First-principles data

| Compound | Symmetry | Case | Theory | Coherence fraction κ$_C$/κ$_L$ at 300 K (MLIP, BTE) [%] | 4ph share of the total scattering rate of heat-carrying phonons at 300 K (phonon BTE with an ML potential) [%] | Mean free path above which phonons carry half of the heat at 300 K (Boltzmann transport, machine-learned potential) [nm] | Lattice thermal conductivity κ$_a$ at 300 K (Boltzmann transport, ML potential) [W m-1 K-1] | Lattice thermal conductivity along the b axis at 300 K from the Boltzmann transport equation with a machine-learning potential [W m-1 K-1] | Lattice thermal conductivity along the c axis at 300 K (BTE, MLIP) [W m-1 K-1] | lab value |
|---|---|---|---|---|---|---|---|---|---|---|
| CaVAsO6 | P312 | temperature: 300 | Boltzmann equation in PET-MAD, on a structure that the potential relaxed and DFT didn't | 9.67 | 9.6 | 17.4 | 5.91 | 5.91 | 3.39 | - |
| hexagonal AlRhO$_3$ | #194 | temperature: 300 | Boltzmann equation in PET-MAD, on a structure that the potential relaxed and DFT didn't | 0.21 | 2.6 | 85.1 | 99.76 | 99.76 | 30.80 | - |
| monoclinic LaScSiPO$_3$N$_3$ | #5 | temperature: 300 | Boltzmann equation in PET-MAD, on a structure that the potential relaxed and DFT didn't | 6.10 | 4.3 | 60.6 | 6.14 | 4.74 | 8.08 | - |
| AlNbO4 | I41md | temperature: 300 | Boltzmann equation in PET-MAD, on a structure that the potential relaxed and DFT didn't | 12.93 | 9.1 | 10.3 | 6.00 | 6.00 | 6.04 | AlNbO4 (C2/m): thermal conductivity = 2 W/(m K) (polycrystal, 90.6% dense, 298 K, laser flash with DSC heat capacity) |
| orthorhombic Zn$_2$TaN$_3$ | #44 | temperature: 300 | Boltzmann equation in PET-MAD, on a structure that the potential relaxed and DFT didn't | 0.31 | 6.3 | 141.5 | 55.13 | 37.03 | 41.04 | - |
| monoclinic Bi$_2$Si$_2$O$_7$ | #14 | temperature: 300 | Boltzmann equation in PET-MAD, on a structure that the potential relaxed and DFT didn't | 54.25 | 14.1 | 1.6 | 0.86 | 0.87 | 0.94 | - |
| EuTa2WS6 | Amm2 | temperature: 300 | Boltzmann equation in PET-OMat, on a structure that the potential relaxed and DFT didn't | 1.47 | 8.9 | 33.8 | 1.90 | 7.48 | 9.12 | - |
| tetragonal ordered Mg$_{0.5}$Zn$_{0.5}$Te | #115 | temperature: 300 | Boltzmann equation in PET-MAD, on a structure that the potential relaxed and DFT didn't | 0.46 | 20.3 | 266.6 | 15.48 | 15.48 | 13.14 | - |
| tetragonal Ca$_2$BeN$_2$ | #139 | temperature: 300 | Boltzmann equation in PET-MAD, on a structure that the potential relaxed and DFT didn't | 1.28 | 9.1 | 26.5 | 15.00 | 15.00 | 12.42 | - |
| orthorhombic YWB$_4$ | #55 | temperature: 300 | Boltzmann equation in PET-OMat, on a structure that the potential relaxed and DFT didn't | 0.63 | 2.4 | 174.2 | 32.87 | 32.60 | 42.95 | - |
| orthorhombic CdInGaSnP$_4$ | #16 | temperature: 300 | Boltzmann equation in PET-MAD, on a structure that the potential relaxed and DFT didn't | 0.17 | 20.1 | 241.7 | 23.97 | 24.11 | 24.55 | - |
| rhombohedral CuRhO$_2$ | #166 | temperature: 300 | Boltzmann equation in PET-MAD, on a structure that the potential relaxed and DFT didn't | 0.23 | 24.2 | 57.2 | 49.86 | 49.86 | 48.93 | - |